With r2SCAN+U+rVV10, we obtain for Cs2CoBr2F2 in C2/m an electron effective mass along b of 31 m_0.
With DFT-r2SCAN, we obtain for epsilon-V4Ag2O11 an electron effective mass along b of 0.72 m_0 and an electron m* at 18° relative to the a–b plane normal of 5.4 m_0.
Calculations on AlCa2O3Cl in P4/nmm with r2SCAN+rVV10 yield a conduction-band effective mass parallel to the ab plane of 0.58 m_0 and an electron effective mass along the c axis of 3.3 m_0.
Calculations on InYBa2S5 in Cmc2_1 with r2SCAN+rVV10 yield an electron effective mass along a of 0.22 m_0, an electron effective mass along the c axis of 0.39 m_0 and an electron effective mass along b of 0.65 m_0.
With DFT-r2SCAN, we obtain for V3Mg4NaO12 in I-42d a conduction-band effective mass parallel to the ab plane of 8.1 m_0.
With r2SCAN+rVV10, we obtain for BaCu2SnSe4 in I222 an electron effective mass along the c axis of 0.38 m_0, an electron effective mass along a of 0.40 m_0 and an electron effective mass along b of 0.59 m_0.
Calculations on Cs2HgN2O6 in C2/m with DFT-r2SCAN yield an electron effective mass along b of 1.3 m_0, an effective electron mass at 6° to the c direction of 2.0 m_0 and an electron eff. mass (6° off the (100) normal) of 2.5 m_0.
Calculations on MgV2O2(BO3) in Pbam with r2SCAN+U yield an electron effective mass along the c axis of 2.2 m_0 and an electron effective mass along a of 13 m_0.
Calculations on Ti3Y3O8Se2 in P2_1/m with r2SCAN+U yield an electron effective mass along b of 0.84 m_0, an electron effective mass along a of 2.6 m_0 and an effective electron mass along c* of 42 m_0.
With r2SCAN+rVV10, we obtain for YAgCsBr6 in C2 an electron effective mass along b of 8.2 m_0, an electron eff. mass (2° off the (100) normal) of 20 m_0 and an effective electron mass at 2° to the c direction of 28 m_0.
Calculations on K5H3S5O14 in C2/m with DFT-r2SCAN yield an electron effective mass along b of 5.1 m_0 and a me* at 8° from [10−1] of 39 m_0.
With DFT-r2SCAN, we obtain for SnBeK2F6 in P1 an electron effective mass in a direction tilted 2 degrees from the a axis of 0.92 m_0, a conduction-band effective mass 12° off the ac-plane normal of 1.6 m_0 and an electron m* at 2° relative to the a–b plane normal of 18 m_0.
With DFT-r2SCAN, we obtain for PaGeO4Br in C2/m an effective electron mass at 12° to the c direction of 41 m_0.
Calculations on Ag(HF2)2 in Fddd with r2SCAN+rVV10 yield an electron effective mass along a of 4.7 m_0 and an electron effective mass along the c axis of 22 m_0.
With r2SCAN+rVV10, we obtain for Bi2Ag3Cs3 in R-3m a conduction-band effective mass parallel to the ab plane of 0.30 m_0 and an electron effective mass along the c axis of 0.73 m_0.
Calculations on C28H22Cl4N2Pt in P-1 with r2SCAN+rVV10 yield a conduction-band effective mass along the [10−1] axis of 14 m_0.
Calculations on PbMnSe2O8 in R32 with r2SCAN+U yield a conduction-band effective mass parallel to the ab plane of 0.57 m_0 and an electron effective mass along the c axis of 0.98 m_0.
With r2SCAN+rVV10, we obtain for OsBr6Cl2 in P21/c a me* at 22° from [101] of 0.87 m_0, an electron effective mass along b of 5.8 m_0 and a conduction-band effective mass along the [10−1] axis of 19 m_0.
Calculations on LaCa2SbO6 in R-3 with DFT-r2SCAN yield a conduction-band effective mass parallel to the ab plane of 0.59 m_0 and an electron effective mass along the c axis of 0.57 m_0.
With r2SCAN+rVV10, we obtain for Ba3SbBO3 in P6_3/mmc a conduction-band effective mass parallel to the ab plane of 2.1 m_0 and an electron effective mass along the c axis of 0.64 m_0.
With r2SCAN+rVV10, we obtain for SnInBr2F in P2_1/m an electron effective mass along b of 0.30 m_0, a me* at 14° from [10−1] of 0.45 m_0 and a me* at 11° from [101] of 0.52 m_0.
Calculations on IrAsS in Pmn2_1 with DFT-r2SCAN yield an electron effective mass along the c axis of 0.45 m_0, an electron effective mass along b of 0.67 m_0 and an electron effective mass along a of 0.77 m_0.
With r2SCAN+rVV10, we obtain for C7H8AgN3O4 in P-1 a me* at 10° from [10−1] of 1.9 m_0, a me* at 15° from [111] of 9.3 m_0 and a conduction-band effective mass 21° off the ac-plane normal of 27 m_0.
With r2SCAN+rVV10, we obtain for CdAs2 in Pna2_1 an electron effective mass along b of 0.23 m_0, an electron effective mass along the c axis of 0.25 m_0 and an electron effective mass along a of 0.31 m_0. Experimentally, CdAs2 (I4122) has an electron mass of 0.58 m_e (in the basal plane, cyclotron resonance) and an electron mass of 0.15 m_e (along c, cyclotron resonance).
With r2SCAN+rVV10, we obtain for ULi2Rb2S4 in C2/m an electron effective mass in a direction tilted 5 degrees from the a axis of 16 m_0 and an electron m* at 5° relative to the a–b plane normal of 45 m_0.
Calculations on RbSrGeCl5 in C2/c with r2SCAN+rVV10 yield a me* at 14° from [10−1] of 1.1 m_0, an electron effective mass along b of 3.0 m_0 and a me* at 11° from [101] of 4.7 m_0.
With DFT-r2SCAN, we obtain for OsNiTi2Sb2 in I-42d a conduction-band effective mass parallel to the ab plane of 0.95 m_0 and an electron effective mass along the c axis of 1.8 m_0.
Calculations on Y2CoPtO6 in P21/c with r2SCAN+U yield an electron effective mass along b of 1.5 m_0, an electron effective mass in a direction tilted 4 degrees from the a axis of 3.6 m_0 and an electron m* at 4° relative to the a–b plane normal of 3.8 m_0.
With DFT-r2SCAN, we obtain for Na2Sn(C2O4)2 in C2/c an electron effective mass along b of 2.3 m_0 and an electron effective mass along the c axis of 4.8 m_0.
Calculations on MoTe2O7 in P21/c with DFT-r2SCAN yield an electron m* at 3° relative to the a–b plane normal of 1.7 m_0, an electron effective mass along b of 5.6 m_0 and an electron effective mass in a direction tilted 3 degrees from the a axis of 31 m_0.
With r2SCAN+rVV10, we obtain for HgGeF5 in P-1 a me* at 13° from [1−11] of 0.57 m_0, a me* at 13° from [110] of 1.4 m_0 and a me* at 18° from [10−1] of 2.1 m_0.
Calculations on ScCuPbS3 in Cmcm with DFT-r2SCAN yield an electron effective mass along a of 0.53 m_0, an electron effective mass along b of 0.82 m_0 and an electron effective mass along the c axis of 1.2 m_0.